Simulation summary

formula	space group	case	functional	result	observed
cubic BaTiO3	Pm-3m	-	GW (G0W0@LDA)	computed bandgap energy 3.08 eV	band gap 3.41 eV (thermal gap from high-temperature equilibrium conductivity (above 600 C), conductivity minimum vs PO2)
Cu1 Ga1 S2	R-3m	-3% isotropic strain within the (0001) plane	SevenNet-l3i5 (machine-learned potential)	cell volume per atom 15.4 Å^3/atom	unstrained Cu1 Ga1 S2 (I-42d): volume 18.75 Å³/atom (diffraction)
Li1 Sb1 Zn1	P4/nmm	+0.5% isotropic strain within the (100) plane	MACE-MPA-0 (machine-learned potential)	cell volume per atom 21.1 Å^3/atom	-
C1 Ga4	P-43m	-	LDA	ΔE_f 0.54 eV atom⁻¹	-
Cu1 Fe3	Cmmm	-	GGA-PBEsol	electronic DOS in a window of about ±0.2 eV centered on the Fermi energy 1.095 states/eV per atom; degree of spin polarisation around E_F -9.69 %; maximum local spin moment 2.273 Bohr magnetons	-
CaPbHf2O6	Pmm2	-	GGA-PBE	cell volume per atom 14.1 Å^3/atom	-
Al2SeS	P-6m2	on the lattice of Ga2SeS	PBE+D3(BJ)	lowest Γ-point phonon frequency excluding acoustic modes (imaginary reported as negative) 31.27 1/cm; mean high-frequency relative permittivity 6.524	-
Al4 As5 Ga2 P1	P3m1	-	GGA-PBEsol	ΔE_f -0.40 eV atom⁻¹	-
Mo1 S4 W1	R3m	+2% axial strain in the [11-20] direction	PBE+D3(BJ)	conduction-band effective mass 0.67 m0	-
O9 Pb3 Ti2 Zr1	P4mm	+1% isotropic strain within the (001) plane	rSCAN	computed E_g^dir 2.208 eV	-
zinc-blende HgSe	F-43m	+4.5% biaxial strain in the (001) plane	Stillinger-Weber (force field)	cell volume per atom 29.1 Å^3/atom	unstrained HgSe (F-43m): volume 27.98 Å³/atom (diffraction)
TiMo2CrB4	Amm2	+1% biaxial strain in the (100) plane	GGA-PBE	unit cell dimension a 6.051 Å; length of lattice vector b 3.150 Å; c lattice constant 8.415 Å; density 6.937 g cm⁻³; average nearest-neighbour interatomic distance 2.049 Å; min. Mo–1NN distance 2.292 Å	-
Al6 C10 Hf3 V3	P-3m1	-2.25% isotropic strain within the (0001) plane	GGA-PBEsol	cell volume per atom 10.5 Å^3/atom	-
monoclinic HfO2	P21/c	-	GGA-PBE	cell volume per atom 11.7 Å^3/atom	volume 11.53 Å³/atom (diffraction)
Au2 S4 W1	C2/m	-	rev-vdW-DF2	ΔE_f -0.17 eV atom⁻¹	-
HfCrN2	P-6m2	-	r²SCAN	electronic DOS in a window of about ±0.2 eV centered on the Fermi energy 0.356 states/eV per atom; ⟨v_F⟩ 2.962 10⁵ m/s; degree of spin polarisation around E_F 43.28 %; maximum local spin moment 2.848 Bohr magnetons	-